Calculations on rhombohedral SnGeTe₂ (No. 166) (under biaxial strain of +2% in the (11-20) plane) with MACE-MPA-0 (machine-learned potential) yield a cell volume per atom of 30.5 Å3/atom.
As measured, NaHZnP2O7 (P-1) has a volume of 10.75 Å³/atom (diffraction). With MACE-MPA-0 (machine-learned potential), we obtain for NaHZnP2O7 (P-1) a cell volume per atom of 11.4 Å3/atom.
Calculations on a sheet of GaAlO3 with GGA-PBE (remark: without LO-TO splitting) yield a highest Γ-point phonon frequency of 801 cm-1.
With GGA-PBE, we obtain for trigonal PdCo₃Si₂ (No. 164) (pressure: 3 GPa) a density of states within about 0.2 eV of the Fermi energy of 0.652 states/eV per atom, a spin polarisation near the Fermi level of -15.88 % and a maximum spin magnetic moment on a single atom of 0.522 μ_B.
With LDA, we obtain for trigonal Ge₇C (No. 156) a cell volume per atom of 19.6 Å3/atom.
With GGA-PBE, we obtain for W2In2BC (Amm2) (remark: doubtful: it includes the strain energy of another functional's geometry) a ΔHf of 0.38 eV per atom.
Calculations on trigonal VHfTaSe₆ (No. 156) with LDA yield a density of states within about 0.2 eV of the Fermi energy of 0.518 states/eV per atom, a spin polarisation near the Fermi level of 10.72 % and a maximum spin magnetic moment on a single atom of 0.876 μ_B.
Calculations on MoC2 (P6222) with GGA-PBE yield a ΔHf of 1.18 eV per atom.
Calculations on orthorhombic PtPdSi₂ (No. 26) (under biaxial strain of +2.4% in the (010) plane) with GGA-PBEsol yield a cell volume per atom of 15.0 Å3/atom.
Calculations on trigonal CdZnO₂ (No. 156) (under biaxial strain of +4.5% in the (0001) plane) with SevenNet-0+D3(BJ) (machine-learned potential) yield a strain energy per atom of 22.36 meV per atom and a direction-averaged in-plane stress σip (positive for tension) of 5.187 GPa.
With LDA, we obtain for trigonal VSnS₄ (No. 164) (uniaxial strain ε = -1% along [1-100]) a maximum spin magnetic moment on a single atom of 1.226 μ_B, a strain energy per atom of 0.631 meV per atom and a σ_uniaxial (tensile > 0) of -1.294 GPa.
Calculations on orthorhombic ZrTi₂Zn₂Sn₂ (No. 69) (with the lattice vectors of ZrTi₂Cd₂Sn₂) with GGA-PBE yield a density of states within about 0.2 eV of the Fermi energy of 0.821 states/eV per atom.
Measurements on unstrained Na3Sb (P63/mmc) find a volume of 29.48 Å³/atom (diffraction). Calculations on Na3As-type Na₃Sb (under biaxial strain of -0.8% in the (0001) plane) with GGA-PBEsol yield a cell volume per atom of 28.5 Å3/atom.
Calculations on rhombohedral CsNaCl₂ (No. 166) with PET-OMAD-S (machine-learned potential) yield an incompressibility of 18 GPa.
With GGA-PBE, we obtain for MgZnO2 (P3m1) (+1.2% biaxial strain in the (0001) plane) a lowest zone-centre optic mode frequency (negative when imaginary) of 136.0 cm-1, a one-third of the trace of the high-frequency dielectric tensor of 3.801 and a long-wavelength refractive index n∞ averaged over polarisation directions of 1.950.
In experiments on unstrained ZrN (phase not stated), the density is 7.09 g/cm³ (cubic). Calculations on hexagonal ZrN (No. 194) (under biaxial strain of -0.5% in the (0001) plane) with GGA-PBE yield an a-axis lattice constant of 3.178 Å, a unit-cell edge length c of 5.508 Å, a crystallographic density Dx of 7.255 g/cm³, a mean nearest-neighbour distance of 2.294 Å, a minimum distance from N to its nearest neighbors of 2.294 Å and a longest N bond length in the first coordination shell of 2.294 Å.